DFT results

According to HSE, Ge$_2$HfO$_5$Zn (P3m1) (remark: doubtful: the step to a band edge, which was taken from another method's bands, may not hold here) has a theoretical band gap of 1.5 eV. At the optB88-vdW level, W3ReS5Se3 (P3m1) shows a theoretical band gap of 0.0 eV. According to DFT-LDA, AlGa$_3$O$_6$ (Cm) (under biaxial strain of -1% in the (001) plane) has a theoretical band gap of 2.7 eV. When Al0.5Ga1.5O3 (alloy, monoclinic beta, C2/m) is measured, the band gap is 5.15 eV (film, XPS energy loss onset). According to GW (G0W0 from PBE), rock salt cesium iodide (+3% biaxial strain in (001), no Poisson relaxation) has a theoretical band gap of 5.8 eV. Measurements on unstrained CsI (B2 (CsCl-type), Pm-3m) find a band gap of 6.3 eV. According to PBE+rVV10L, titanium mononitride (fixed HfN cell) has a theoretical band gap of 0.0 eV. Experimentally, unstrained TiN (rock-salt (B1), Fm-3m) has a band gap of 0 eV (a metal, no gap). At the mBJ level, ringwoodite (magnesium orthosilicate) shows a theoretical band gap of 7.0 eV. In experiments on Mg2SiO4 (forsterite, Pnma), the band gap is 8.8 eV (298 K, approximate value). At the GGA-PBE level, NaCl-type lanthanum antimonide (pressure: 1 GPa) shows a theoretical band gap of 0.0 eV. When LaSb (NaCl type, Fm-3m) at ambient pressure is measured, the band gap is 0 eV (a metal, no gap). At the r²SCAN level, NbS$_4$W (P$\bar{6}$m2) (under biaxial strain of +1% in the (0001) plane) shows a theoretical band gap of 0.0 eV. According to GLLB-SC, Al$_3$GaO$_6$ (R$\bar{3}$) (under biaxial strain of +1% in the (0001) plane) has a theoretical band gap of 7.4 eV. As measured, Al3GaO6 (alloy, R-3c) has a band gap of 7.88 eV (film, XPS energy-loss onset). According to HSE06@PBE, AlGa$_3$N$_4$ (P3m1) (pressure: 10 GPa) has a theoretical band gap of 4.1 eV. Experiment gives Al0.25Ga0.75N (alloy) an optical gap of 4.2 eV (film, nanostructure, 10 K, approximate absorption edge, waveguide layer in GaN quantum dot heterostructure, photoluminescence excitation). At the r²SCAN level, AlN$_2$Y (P3m1) shows a theoretical band gap of 2.4 eV. At the GGA-PBEsol level, rh-indium(III) oxide (under biaxial strain of +3.6% in the (0001) plane) shows a theoretical band gap of 0.4 eV. In the lab, unstrained In2O3 (corundum type, R-3c) shows a band gap of 3.0 eV (approximate). According to r²SCAN, Pb$_3$Sr (Pm$\bar{3}$m) (under biaxial strain of -1% in the (001) plane) has a theoretical band gap of 0.0 eV. Experimentally, unstrained Pb3Sr (Pm-3m) has a band gap of 0 eV (a metal, no gap). At the HSE06@PBE level, monoclinic hafnia (+3% biaxial strain in (001), no Poisson relaxation) shows a theoretical band gap of 5.8 eV. In experiments on unstrained HfO2 (monoclinic, P21/c), the band gap is 5.7 eV. At the GGA-PBE level, Cd$_3$STe$_2$ (Cm) (pressure: 0.5 GPa) shows a theoretical band gap of 0.2 eV. At the HSE06@PBE level, GaAl3N4 (P-43m) (+1.6% biaxial strain in the (001) plane, other dimensions held) shows a theoretical band gap of 4.5 eV. Experiment gives Al0.75Ga0.25N (alloy, wurtzite, P63mc) a band gap of 5.25 eV (film, 300 K, deep-UV photoluminescence).